First-principles data

With HSE06, we obtain for SnHf2O (space group Fdd2) a computed band gap of 0.00 eV. Calculations on SnZrHf2S8 (space group P1) (P = 0.5 GPa) with MACE-MPA-0+D3(BJ) (machine-learned potential) yield a volume of 21.6 Å³ per atom. With PBEsol, we obtain for TiFeLa2Se6 (space group Fm-3m) (remark: doubtful) a largest spin moment on one atom of 1.936 μB. Calculations on InZnBa (space group C2/m) with PET-OMAD-S (machine-learned potential) yield a shear modulus (Hill average) of 19.03 GPa, a Young's modulus (Hill average) of 47.73 GPa, a Poisson's ratio (Hill average) of 0.254, a longitudinal speed of sound in a polycrystal of 3.019 km/s, a transverse speed of sound in a polycrystal of 1.734 km/s and an elastic Debye temperature of 189.4 K. Calculations on Ca4Sn3O10 (space group I4/mmm) with HSE06 yield a formation energy of -2.29 eV per atom. With PBEsol, we obtain for CuCo (space group P-6m2) (P = 2 GPa) a volume of 10.8 Å³ per atom. Calculations on C8H18N2O4 (space group C2/m) with evGW0@r²SCAN yield a computed band gap of 8.50 eV. Calculations on CoAl2SO8 (space group Cmmm) (-1.6% biaxial strain in the (001) plane) with r²SCAN-L yield a largest spin moment on one atom of 0.668 μB. Calculations on Hg2PbS3 (space group P3m1) (at the lattice parameters of PbCd2S3) with GLLB-SC yield a computed band gap of 1.27 eV. Calculations on Li3BiO4 (space group I-43m) (on the lattice of Li3NbO4) with HSE06 yield a computed band gap of 3.20 eV. Calculations on Mn3NbHfGe4 (space group Fmm2) with PBEsol yield a net magnetic moment of 0.56 μB per atom. Calculations on LiRu2Mn (space group Fm-3m) with WC (remark: not the ground state) yield a net magnetic moment of 0.13 μB per atom. Calculations on Bi2Si3O9 (space group P6_3/m) (-1.2% axial strain in the [1-100] direction) with r2SCAN yield a mean electron effective mass of 0.84 electron masses. With PBEsol, we obtain for Ti3Pb (space group Pm-3m) an elastic constant C44 of 83.30 GPa and a Poisson's ratio (Hill average) of 0.382. With sX-LDA, we obtain for TiZr3Se8 (space group Cmmm) (-1.5% axial strain in the [010] direction) a computed smallest direct gap of 0.203 eV. With PET-OMat-S (machine-learned potential), we obtain for Ni2IrW (space group I4/mmm) a shear modulus (Hill average) of 113.3 GPa, a Young's modulus (Hill average) of 297.6 GPa, an elastic constant C11 of 387.7 GPa, an elastic constant C12 of 247.4 GPa, an elastic constant C13 of 194.1 GPa and an elastic constant C33 of 355.2 GPa. Calculations on GaCd2NaO4 (space group I-42m) with PBEsol yield a lattice constant a of 5.189 Å, a lattice constant c of 8.682 Å, a density of 5.420 g/cm³ and a mean distance to the nearest neighbour of 2.002 Å. Calculations on LiAc2OsSe6 (space group Fm-3m) with LDA yield a lowest optical phonon at the zone centre (negative if imaginary) of -80.53 cm⁻¹. With BEEF-vdW, we obtain for Ga2Co3Ge (space group Cmmm) (non-spin-polarized) a density of states within about 0.4 eV of the Fermi level of 0.740 states/eV per atom. With PET-OMAD-S+D3(BJ) (machine-learned potential), we obtain for Mg5Se4Te (space group I4/m) a lowest optical phonon at the zone centre (negative if imaginary) of 74.47 cm⁻¹. Experiment gives AlCu2Ti (Fm-3m) a volume of 13.66 Å³/atom (diffraction). Calculations on AlCu2Ti (space group P4/mmm) (ordered P4/mmm structure with 33% unlike-atom pairs) with EAM (force field) yield a volume of 14.7 Å³ per atom. With SG4, we obtain for H8TiN2F6 (space group P-3m1) a computed band gap of 5.01 eV. Calculations on MoPt5Cu4 (space group P4/mmm) (-2% biaxial strain in the (001) plane) with SevenNet-0 (machine-learned potential) yield a volume of 14.1 Å³ per atom. With r2SCAN, we obtain for CuWBa2O6 (space group I4/mmm) (+2% biaxial strain parallel to (001), zero out-of-plane strain) a net magnetic moment of 0.10 μB per atom. With r²SCAN+D3(BJ), we obtain for WTa2S4Te2 (space group P3m1) a density of states within about 0.2 eV of the Fermi level of 0.716 states/eV per atom. With r2SCAN, we obtain for Ag3Pt (space group P6_3/mmc) (starting from the P63/mmc structure) a bulk modulus of 116 GPa. With PBEsol, we obtain for PbGeSeO6 (space group P312) (-0.75% uniaxial strain along [0001]) a volume of 12.7 Å³ per atom. Calculations on Mn3Sn (space group P63/mmc) (at 4 GPa) with r2SCAN (remark: doubtful) yield a volume of 15.7 Å³ per atom. With r2SCAN, we obtain for Cu7W (space group I4/mmm) a formation energy of 0.24 eV per atom. Calculations on TiNi2Si3 (space group R3m) (at 4.5 GPa) with r2SCAN yield a change in volume of -2.522 %. Calculations on Ta3Nb2MoC6 (space group P3m1) with PET-OMat-S (machine-learned potential) yield a volume of 11.2 Å³ per atom. Calculations on Ni4PdMn3 (space group Pmm2) with PET-OMat-S (machine-learned potential) (remark: not the ground state) yield a bulk modulus of 147 GPa.